DFT results

| compound | symmetry | case | lab value | method | result |
|---|---|---|---|---|---|
| ZrSnGeSiO8 | Pm | - | - | HSE06@PBE | calculated largest energy gap near the Fermi level 3.734 eV; calculated energy gap between occupied and unoccupied states 3.734 eV |
| SrBiO2Cl | Cmcm | Se substituting for Cl, 16.7% Se | undoped SrBiO2Cl (Cmcm): band gap 3.5 eV (powder) | HSE06 | calculated largest energy gap near the Fermi level 3.176 eV; calculated energy gap between occupied and unoccupied states 1.087 eV; net spin magnetisation per cell 1 μB; maximum atom-resolved spin moment 0.588 μB |
| ScInGa2O6 | P-3m1 | germanium dopant on a gallium site (Ge_Ga), 1 in 6 | - | r2SCAN | calculated largest energy gap near the Fermi level 2.465 eV; calculated energy gap between occupied and unoccupied states 0.000 eV |
| ordered AlAs0.5P0.5 | P-4m2 | - | - | HSE06@PBE | calculated largest energy gap near the Fermi level 1.942 eV; calculated energy gap between occupied and unoccupied states 1.942 eV |